PET-OMAD-S (machine-learned potential) gives Hf2TaNb3C4 in C2, #5 a volume of 13.5 Å³ per atom.
DFT-HSE06 predicts that Sb4AlNAs4 in I-4, #82 has a volume of 24.5 Å³ per atom.
r2SCAN+D3(BJ) predicts that gallium(I) chloride in C2/m, #12 has a volume of 27.0 Å³ per atom.
DFT (LDA) gives Ti2CdCl4 in C2/m, #12 (at 2 GPa) a volume of 20.7 Å³ per atom.
r2SCAN+rVV10 gives MoW3Te8 in P-6m2 a volume of 28.3 Å³ per atom.
DFT-HSE06 gives TaVNbRu in Imma a volume of 15.4 Å³ per atom.
DFT-PBEsol gives PdNi2 in Fmmm, #69 a volume of 11.9 Å³ per atom.
Tersoff (force field) predicts that zincite (zinc(II) oxide) has a volume of 11.8 Å³ per atom. Experimentally, it has a volume of 11.80 Å³/atom (diffraction).
OFR2 gives CaYAu2Li2 in Cm, #8 a volume of 20.6 Å³ per atom.
DFT-PBEsol predicts that InAl3PSb3 in R3m, #160 (uniaxial [11-20] strain of -1%) has a volume of 28.0 Å³ per atom.
HSE12+SOC gives Nb2CSi in Pmm2, #25 a volume of 14.2 Å³ per atom.
DFT-r2SCAN predicts that Ca2InSbO6 in C2/m, #12 (+1.6% isotropic strain within the (100) plane) has a volume of 12.9 Å³ per atom.
DFT-PBEsol predicts that ordered Ga0.5Al0.5N in R3m, #160 (+1.2% isotropic strain within the (0001) plane) has a volume of 11.2 Å³ per atom.
DFT-PBEsol gives Al2O3 in P63/mmc (at 4 GPa) a volume of 8.9 Å³ per atom. Experiment gives Al2O3 (R-3c) at ambient pressure a volume of 8.47 Å³/atom (diffraction).
vdW-DF3-opt1 gives TlSiS3 in P-31m, #162 a volume of 22.3 Å³ per atom.
DFT-PBEsol predicts that Pb3SeTe2 in Immm, #71 has a volume of 31.7 Å³ per atom.
DFT-PBEsol predicts that CdHgBe5S7 in R3m, #160 has a volume of 16.8 Å³ per atom.
DFT (LDA) predicts that CaLaAgS3 in P21/m, #11 has a volume of 22.1 Å³ per atom.
PET-MAD-S 1.6 (machine-learned potential) gives cubic trivanadium silicide (uniaxial [110] strain of -1%) a volume of 12.8 Å³ per atom. Experimentally, unstrained V3Si (Pm-3n) has a volume of 13.15 Å³/atom (diffraction).
DFT-HSE06 predicts that Hf2Pb in I4/mcm, #140 has a volume of 23.1 Å³ per atom.
GFN1-xTB (tight binding) predicts that ordered Ge0.375Si0.625 in R3m, #160 has a volume of 22.8 Å³ per atom.
DFT-PBEsol gives Na4BrF3 in Pm-3m a volume of 17.0 Å³ per atom.
DFT-PBEsol predicts that Mg2Zn3CdS2Se4 in P1, #1 (-3% isotropic strain within the (100) plane) has a volume of 22.5 Å³ per atom.
HSE03 predicts that HfTaNbMo3 in Cmm2, #35 has a volume of 17.1 Å³ per atom.
PET-OMat-S (machine-learned potential) predicts that Y2PdZnAl4 in Amm2 has a volume of 19.1 Å³ per atom.
DFT (LDA) predicts that KRbTiF4Cl2 in Cm, #8 has a volume of 18.2 Å³ per atom.
HSEsol predicts that YTiNb2Ge2 in P4mm, #99 has a volume of 18.6 Å³ per atom.
MS-B86bl predicts that ScCdNi4 in F-43m, #216 (uniaxial [001] strain of +2%) has a volume of 13.3 Å³ per atom.
DFT-HSE06 predicts that ScAgGa in P-6m2, #187 (uniaxial [1-100] strain of +0.75%) has a volume of 18.7 Å³ per atom.
EAM (force field) predicts that Ta2W2Mo in I4mm, #107 (uniaxial [100] strain of +3%) has a volume of 16.7 Å³ per atom.
DFT-r2SCAN gives Ta2AuSi in P4/mmm, #123 a volume of 16.1 Å³ per atom.
DFT-HSE06 gives TiRhCu2 in I4/mmm, #139 a volume of 13.1 Å³ per atom.